| compound | space group | functional | volume [A^3/atom] | lab value |
|---|---|---|---|---|
| Sc2CO | P4/mmm | r2SCAN meta-GGA | 11.8 | - |
| Ta2NbN3 | P-62m | r2SCAN meta-GGA | 11.4 | - |
| Ta2MoH2 | C2 | DFT (PBEsol) | 11.2 | - |
| LiPdH | P4/mmm | vdW-DF-cx | 9.9 | - |
| Na2ZnNi3O8 | C2/m | r2SCAN+U | 11.0 | - |
| NaSn2F5 | Ccce | r2SCAN+rVV10 | 15.7 | NaSn2F5 (P42/nbc): volume = 17.40 Å³/atom (diffraction) |
| PbHgI4 | Cm | r2SCAN+rVV10 | 41.5 | - |
| P2TeO7 | P21/c | r2SCAN+rVV10 | 12.9 | - |
| Pt2CuSi6 | I4/mmm | r2SCAN meta-GGA | 15.5 | - |
| Ge2TaSe4 | P3m1 | r2SCAN meta-GGA | 25.5 | - |
| ordered Mg0.5Zn0.5PtSn | P-4m2 | r2SCAN+rVV10 | 19.9 | - |
| Li5Pt2P2 | R-3m | r2SCAN meta-GGA | 13.8 | - |